Calculated properties

## CuRu3 (111) surface (No. 221), slab thickness = 8.6 Å
vdW-DF-cx results
average DOS within approximately ±0.2 eV of the Fermi level: 1.721 states/eV per atom
spin polarization near the Fermi level: 5.79 %
max. atomic spin moment m_s: 0.323 μ_B

## AuZnGa, thin (10-10)-oriented layer, ≈12-Å-thick layer, indices in the ordered crystal's lattice basis
PBEsol results
average DOS within approximately ±0.2 eV of the Fermi level: 0.366 states/eV per atom

## InAl5N6 (No. 8), substitutional B impurity at the Al site (site 4 of 5), 1/10 substitution
PBE results
remark: doubtful: it includes the strain energy of another functional's geometry
ΔE_sub: 2.94 eV

## In2GaAs3 (P3m1), (11-20) surface, 8.4 Å film
HSE06+D3(BJ) results
calculated band gap: 1.64 eV

## KMgAs (100) surface (No. 129), slab thickness = 6.9 Å
PBE results
electron affinity: 3.04 eV

## PbSn3O4 (No. 38), 2D form, 2L
optB86b-vdW results
electron band mass: 0.42 m₀

## TlMgCl3 (thallium magnesium chloride) (No. 194)
PBEsol results
formation energy per atom: -1.54 eV atom⁻¹

## alpha-Al2O3 (R-3c), (10-11) surface, 7.9 Å film
r2SCAN+D3(BJ) results
VBM depth below vacuum: 7.64 eV

## TiCrP (P-62m), Cu substituting for Cr, 1 in 9
PBEsol results
average DOS within approximately ±0.4 eV of the Fermi level: 0.575 states/eV per atom

## PdNiAgIn2 (11-20) surface (No. 156), slab thickness = 4.4 Å
PBEsol results
work function Φ: 4.38 eV

## rhombohedral germanium selenide (No. 160)
rev-vdW-DF2 results
mean atomic volume: 23.1 Å3/atom
measured: GeSe (Pnma): volume 22.91 Å³/atom (diffraction)

## Ga2NAs (11-20) surface (No. 160), slab thickness = 3.6 Å
PBE+D3(BJ) results
electron affinity: 3.92 eV

## GeSc2S4 (No. 119)
SevenNet-l3i5 (machine-learned potential) results
formation energy per atom: -1.34 eV atom⁻¹

## Hf4ZrC5 (C2/m), (100) surface, 14.1 Å film
r2SCAN results
average DOS within approximately ±0.2 eV of the Fermi level: 0.354 states/eV per atom

## BeZn2S3 (No. 156)
MACE-MPA-0 (machine-learned potential) results
mean atomic volume: 18.3 Å3/atom

## FeOCl (iron oxychloride) (No. 59), 2D form, 2L
rev-vdW-DF2 results
cleavage energy: 0.23 J m⁻²

## HgZnTe2 (P63mc), neutral Zn vacancy, 32-atom cell
r2SCAN results
average nearest-neighbor outward relaxation at the defect site: -0.133 angstrom
largest atomic shift in the host crystal: 0.337 angstrom

## ordered Al0.75Ga0.25P0.5As0.5 (No. 6)
PET-OMAD-S (machine-learned potential) results
VRH shear modulus G: 39.37 GPa
Young's modulus (Voigt–Reuss–Hill average): 100.3 GPa
mixing energy relative to Al2PAs and Ga2PAs in the Pmn21 structure: -0.698 meV per atom
Voigt-Reuss-Hill Poisson ratio ν_VRH: 0.274
Vickers hardness (empirical model): 5.946 GPa
polycrystalline longitudinal sound velocity: 6.025 km s⁻¹

## BiSi15 (No. 1), middle one of the dopant pairs
GFN1-xTB (tight binding) results
remark: doubtful: the reference from which the result counts may be unsound
pair binding energy (negative = bound): 0.217 eV

## CuPt-ordered In0.5Ga0.5As (11-20) surface (No. 160), slab thickness = 8.3 Å
HSE06 results
electron affinity: 3.64 eV

## Ga3P2As (11-20) surface (No. 156), slab thickness = 5.8 Å
PBE results
electron affinity: 4.97 eV

## ordered GaSe0.5S0.5 (No. 12), 2D form, layer count 1
r2SCAN+D3(BJ) results
electron band mass: 0.20 m₀

## cubic SrTiO3 (Pm-3m), Hf substituting for Ti, 1 in 7
AM05 results
calculated width of the largest electronic gap close to E_F: 1.942 eV
calculated ε(lowest unoccupied) − ε(highest occupied): 1.942 eV
measured: undoped SrTiO3 (perovskite, Pm-3m): band gap 3.1 eV (indirect)

## CdMnZnTe3 (Imm2), (010) surface, 4.4 Å film
PBEsol results
average nearest-neighbor distance: 2.619 angstrom
z_max − z_min of the slab's atomic positions: 3.400 angstrom
shortest interatomic distance: 2.548 angstrom

## Rh2CoNi2Al5 (100) surface (No. 12), slab thickness = 17.6 Å
PW91 results
average DOS within approximately ±0.2 eV of the Fermi level: 0.466 states/eV per atom

## P (phosphorus), substitutional Ge in a sheet, 1/32 substitution
HSE06 results
calculated ε(lowest unoccupied) − ε(highest occupied): 1.294 eV
total magnetization of the cell: 1 μ_B
max. atomic spin moment m_s: 0.248 μ_B

## 2H-tungsten ditelluride
PET-OMat-S (machine-learned potential) results
remark: doubtful: it includes the strain energy of another functional's geometry
formation energy per atom: -0.07 eV atom⁻¹
measured: WTe2 (Pmn21): formation enthalpy -38 kJ/mol (single crystal, 298.15 K, fluorine combustion calorimetry)

## AgCuCl2 (No. 156)
PBE results
K_0: 36 GPa

## WMo (Cmmm), (100) surface, 11.1 Å film
PBE results
average nearest-neighbor distance: 2.686 angstrom
z_max − z_min of the slab's atomic positions: 9.224 angstrom
shortest interatomic distance: 2.638 angstrom

## SnS2 (tin disulfide) (No. 227), (001) face, slab thickness = 5.2 Å
PBEsol results
electron affinity: 4.61 eV
measured: SnS2 (2H polytype, hexagonal layered, P-3m1): electron affinity 4.16 eV (single crystal, (001) face, 300 K, IPES and XPS secondary electron cut-off)

## ordered Ga0.5Al0.5P0.5As0.5 (11-20) surface (No. 156), slab thickness = 7.9 Å
r2SCAN results
VBM depth below vacuum: 5.67 eV

## RuIrSi4 (No. 166)
PBEsol results
formation energy per atom: -0.44 eV atom⁻¹